## ordered Hg0.5Zn0.5Se0.75Te0.25 (Cm), -1.2% (001) biaxial strain
r2SCAN meta-GGA results
cell length a: 14.00 Å
unit-cell parameter b: 4.213 Å
length of lattice vector c: 7.455 Å
ρ: 6.860 g/cm3
nearest-neighbor distance averaged over all atoms: 2.518 Å
distance from selenium to the closest atom in its first coordination shell: 2.425 Å

## MnPt (Pmma)
PET-OMat-S (machine-learned potential) results
remark: doubtful: it relaxed to a cell whose proportions differ from the given one's by over 8%
atomic volume: 15.2 Å^3/atom
lab value: MnPt (P4/mmm): volume = 13.79 Å³/atom (diffraction)

## ordered AuAlSe1.5Te0.5 (C2), under 2 GPa pressure
GGA-PBEsol results
remark: doubtful: it relaxed to a cell whose proportions differ from the given one's by over 8%
lowest q = 0 optical phonon frequency ν_opt (minus sign if imaginary): 46.35 cm-1
orientationally averaged electronic relative permittivity εr,∞: 11.40
long-wavelength refractive index n∞ averaged over polarisation directions: 3.376

## SnCu (R-3m)
BEEF-vdW results
remark: doubtful
mean magnitude of the group velocity on the Fermi surface: 11.90 10⁵ m/s

## Cs2AgRhCl6 (P-3m1), +1% (10-10) biaxial strain
GGA-PBEsol results
lowest q = 0 optical phonon frequency ν_opt (minus sign if imaginary): 41.60 cm-1
orientationally averaged electronic relative permittivity εr,∞: 3.359
long-wavelength refractive index n∞ averaged over polarisation directions: 1.833

## ScTi2N3 (Immm)
BEEF-vdW results
remark: doubtful: it includes the strain energy of another functional's geometry
enthalpy of formation: -1.72 eV atom⁻¹

## YNbO4 (Cmc2_1), keeping the LaNbO4 lattice
r2SCAN meta-GGA results
lowest q = 0 optical phonon frequency ν_opt (minus sign if imaginary): -27.92 cm-1
orientationally averaged electronic relative permittivity εr,∞: 4.684
long-wavelength refractive index n∞ averaged over polarisation directions: 2.164

## HfGeO4 (I4_1/amd)
DFT-LDA results
electron effective mass m*: 0.47 m0

## Mg2Sc2Cu (I4/mmm)
r2SCAN meta-GGA results
enthalpy of formation: -0.15 eV atom⁻¹

## KBO2 (I-42d)
AFQMC results
cohesive energy per atom: 5.386 eV atom⁻¹

## ordered In0.5GaAl0.5O3 (P1)
MACE-MPA-0 (machine-learned potential) results
bulk modulus B0: 166 GPa

## FePd2Cu (P4/mmm), +0.75% uniaxial strain along [001]
HISS results
remark: doubtful: it relaxed to a cell whose proportions differ from the given one's by over 8%
magnetic moment per atom: 0.95 μB per atom